First-principles data

formula	space group	case	theory	remark	result	experiment
LuNiAs	Pnma	-	r2SCAN meta-GGA	-	K0 130 GPa	-
rhombohedral GeSe	R3m	no spin	r2SCAN+rVV10	-	volume per atom 22.9 Å³/atom	GeSe (Pnma): volume = 22.91 Å³/atom (diffraction)
Pt3Te8	#148	(11-20)-oriented surface	RPBE	-	WF 4.50 eV	-
CsIr3O6	#63	-	r2SCAN meta-GGA	-	shear modulus μ 26 GPa; Young's modulus 69 GPa	-
ordered Sc0.25Al0.75N	#38	-	r2SCAN meta-GGA	-	D_calc 3.31 g/cm^3; formation energy ΔEcp relative to the most competing phases 201 meV/atom; cohesive energy per atom 5.82 eV/atom	-
RbGeON	#46	(110)-oriented surface	r2SCAN meta-GGA	-	surface energy per unit area 0.64 J/m²	-
LaSe2 (lanthanum diselenide)	#14	-	r2SCAN meta-GGA	-	net magnetic moment μ 0.00 μB/atom	-
Li3Mg2TaO6	#12	-	r2SCAN meta-GGA	-	net magnetic moment μ 0.00 μB/atom	-
Ru3GaGeAs	Amm2	-	r2SCAN meta-GGA	-	formation energy per atom -0.23 eV/atom	-
Y4Zr3Ta4C8	#12	-	r2SCAN meta-GGA	the magnetic order is undecided	largest atom-resolved magnetic moment 0.11 Bohr magnetons; μ_0M_s 0.06 T; absolute value of the spin polarization at EF 35 %	-
NaSr5Zn6O12	#4	(20-1)-oriented surface	r2SCAN meta-GGA	-	surface energy per unit area 0.96 J/m²	-
Co3Ni2Pd	#12	-	r2SCAN meta-GGA	-	largest atom-resolved magnetic moment 1.99 Bohr magnetons; μ_0M_s 1.26 T; absolute value of the spin polarization at EF 65 %; ferromagnetic stabilization energy relative to the lowest competing magnetic order 13 meV per magnetic atom	-
LiHf2Ti4C3S6	#12	-	r2SCAN meta-GGA	-	D_calc 5.11 g/cm^3; formation energy ΔEcp relative to the most competing phases 146 meV/atom; cohesive energy per atom 5.95 eV/atom; density of states at the Fermi level 0.20 per eV per atom	-
B2 ruthenium aluminide	#221	-	r2SCAN, with faces that a learned potential relaxed and DFT didn't	-	energy of formation of a 5 nm nanocrystal based on surface slabs optimised with an ML potential instead of DFT -0.420 eV/atom	-
TlBaBiTeO6	#129	-	r2SCAN+rVV10	-	net magnetic moment μ 0.00 μB/atom	-
NaCaSn3GeAs4	#160	-	r2SCAN+rVV10	-	K0 47 GPa	-